DFT results

Q: What does DFT (r2SCAN) give for Hf$_3$GeO$_8$ [Cmmm, #65] (3 GPa)?
A: The calculated direct band gap is 1.977 eV.

Q: What does HSE06@PBE give for the yttrium indium aluminum oxide YIn$_2$AlO$_6$ [R3, #146] (under uniaxial strain of +1.6% in the [0001] direction)?
A: The calculated direct band gap is 3.909 eV.

Task: estimate the PBE0@PBE result for SnSiO4 [P-421m].
Answer: calculated direct band gap 4.755 eV

Q: What does GW (G0W0@PBE) give for the tin tungsten oxide SnWO$_5$ [Pm, #6]?
A: The calculated direct band gap is 2.478 eV.

Task: estimate the HSE06@PBE result for HfGe$_4$SiN$_8$ [R3m, #160].
Answer: calculated direct band gap 3.131 eV

As measured, Mg0.25Zn0.75O (alloy, wurtzite, P63mc) has a band gap of 3.8 eV (film, 300 K, optical absorption).
Task: estimate the HSE06@PBE result for the magnesium zinc oxide MgZn$_3$O$_4$ [Pm, #6].
Answer: calculated direct band gap 3.005 eV

Measurements on CaSe (Fm-3m) find a smallest direct gap of 4.9 eV (NaCl structure, 2 K, at X).
Q: What does PBE+SOC give for rock salt calcium selenide [Fm$\bar{3}$m, #225]?
A: The calculated direct band gap is 3.093 eV.

Q: What does HSE06@PBE give for the cadmium tin zinc oxide CdSnZnO$_3$ [P4mm, #99]?
A: The calculated direct band gap is 1.448 eV.

When unstrained Ta2O5 (Amm2) is measured, the band gap is 4.0 eV (powder, diffuse reflectance).
Q: What does HSE06@PBE give for tantalum pentoxide [Cmmm, #65] (+2% (100) biaxial strain, out-of-plane dimension fixed)?
A: The calculated direct band gap is 4.377 eV.

As measured, ZrO2 (tetragonal, P42/nmc) has a smallest direct gap of 5.87 eV (film, nanostructure, 5 nm layers in Al2O3 nanolaminate, Al2O3 absorption subtracted, optical transmission and reflection).
Task: estimate the hybrid DFT (HSE06) result for zirconia [P4$_2$/nmc, #137].
Answer: calculated direct band gap 5.763 eV

Task: estimate the DFT (r2SCAN) result for CdSiSe3 [Cm] (at 1.5 GPa).
Answer: calculated direct band gap 0.795 eV

Experimentally, unstrained CuAlS2 (chalcopyrite, I-42d) has a band gap of 3.5 eV.
Task: estimate the GLLB-SC result for chalcopyrite CuAlS2 [I-42d] (-1% uniaxial strain along [001]).
Answer: calculated direct band gap 3.624 eV

Task: estimate the PBE0@PBE result for 1:2 ordered perovskite barium magnesium niobate.
Answer: calculated direct band gap 5.599 eV

Task: estimate the HSE06+D3(BJ) result for Bi$_2$TeI [R$\bar{3}$m, #166] (-3.6% (0001) biaxial strain, out-of-plane dimension fixed) (remark: doubtful: the step to a band edge, which was taken from another method's bands, may not hold here).
Answer: calculated direct band gap 0.320 eV

Q: What does DFT-LDA give for the copper gallium chloride CuGaCl$_4$ [C2/m, #12]?
A: The calculated direct band gap is 0.731 eV.

Q: What does HSEsol give for SnSeS [P1, #1] (biaxial ε$_∥$ = +0.5%, (001) plane)?
A: The calculated direct band gap is 1.628 eV.